stannite Ag₂ZnSnS₄ / CAM-B3LYP (remark: without LO-TO splitting) / highest Γ-point phonon frequency 350 cm⁻¹
KLiMg₂Bi₂ (P4mm) / LAK (remark: doubtful) / directionally averaged hole effective mass (harmonic mean) 0.321 mₑ
ZrNbRe₂ (P4/mmm) / mBEEF / V/N 16.5 A^3/atom
Au₂InGaSe₄ (I4̄2m) / DFT (PBEsol) / V/N 25.6 A^3/atom
LaAl3 (R-3m) / DFT (PBEsol) / phonon-limited basal-plane resistivity at room temperature 56.73 micro-ohm cm / c-axis electron-phonon resistivity at room temperature 62.51 micro-ohm cm / λep 0.660 / electronic mean free path at room temperature 3.730 nm
hexagonal GaN / DFT (r2SCAN) / single-crystal elastic constant C44 96.85 GPa / highest Γ-point phonon frequency of the simulation cell 694.4 cm⁻¹ / νH 0.258 / polycrystalline P-wave velocity 7.511 km/s / shear sound speed (polycrystalline) 4.287 km/s / θD from the mean sound velocity 629.6 K; vs measured: C44 = 100.1 GPa (wurtzite, 0 K, through-thickness acoustic resonance), Poisson's ratio = 0.23 (biaxial strain, survey of literature data, x-ray lattice strain), longitudinal speed of sound = 7.8 km/s (from the single-crystal elastic constants), transverse speed of sound = 4.44 km/s (from the single-crystal elastic constants), Debye temperature = 636 K (wurtzite, 0 K, from elastic constants, derived from measured elastic constants)
Ca₄ZnHg₃As₄ (P1) / DFT (PBEsol) / bulk modulus K 53 GPa
Rb₂ZnF₆ (Fm3̄m) / PET-MAD-S 1.6 (machine-learned potential) (remark: without LO-TO splitting) / highest Γ-point phonon frequency 495 cm⁻¹
scheelite LuNbO4 (I41/a) / r2SCAN+D3(BJ) (remark: doubtful) / electron band mass 2.30 mₑ
KAgF₂ (P6₃/mmc) / PET-MAD-S 1.6 (machine-learned potential) / modulus of rigidity (Hill average) 9.41 GPa / polycrystalline Young's modulus (Hill) 26.59 GPa / single-crystal elastic constant C11 63.22 GPa / single-crystal elastic constant C12 44.10 GPa / single-crystal elastic constant C13 40.68 GPa / single-crystal elastic constant C33 82.98 GPa
TiO₂ (C2/m) / DD-RSH-CAM / computed energy gap 5.06 eV; vs measured: TiO2 (phase not stated): band gap = 3.1 eV (approximate)
cubic SrCl₂, -4.5% (001) biaxial strain, out-of-plane dimension fixed / optB88-vdW / strain-induced change in total energy 37.72 meV atom⁻¹ / mean biaxial stress (tension positive) -5.229 GPa
AgCuF₆ (P312), +1.2% shear deformation between [112̄0] and [11̄00] / SCAN+rVV10 / magnetic moment per atom 0.00 μB per atom
Ga₃AlNAs₃ (P3m1) / DFT (PBEsol) / formation energy -0.16 eV/atom
LaAu₂ZnSi (I4̄m2) / PET-OMat-S (machine-learned potential) / minimum optical phonon frequency ω_min at the Γ point (imaginary modes negative) 34.77 cm⁻¹
Al₂BiSbO₈ (Immm) / HISS+SOC / V/N 10.4 A^3/atom
ordered In₀.₈Al₀.₂P (Imm2) / DFT (LDA) / electron band mass 0.08 mₑ
ordered Sb₂Se₁.₅Te₁.₅ (Cm) / PET-OMat-S+D3(BJ) (machine-learned potential) / formation energy -0.22 eV/atom
Ag₂Ga₂GeO₆ (C2/m) / MACE-MPA-0+D3(BJ) (machine-learned potential) / bulk modulus K 111 GPa
Bi₂O₂Se (I4/mmm), (100) in-plane biaxial strain of +3% / DFT (r2SCAN) / strain-induced change in total energy 14.81 meV atom⁻¹ / mean biaxial stress (tension positive) 4.110 GPa
AuSn (Cmcm) / LDA (VWN) (remark: doubtful: it includes the strain energy of another functional's geometry) / total-energy difference E − E_P63/mmc 41.96 meV atom⁻¹
LiSr₂CuO₄ (P4/mmm) / DFT (r2SCAN) / V/N 13.1 A^3/atom
C15 LaCo₂ / DFT (PBEsol) / formation energy -0.06 eV/atom
WAlO4 (C2/m) / GAM / formation energy -1.91 eV/atom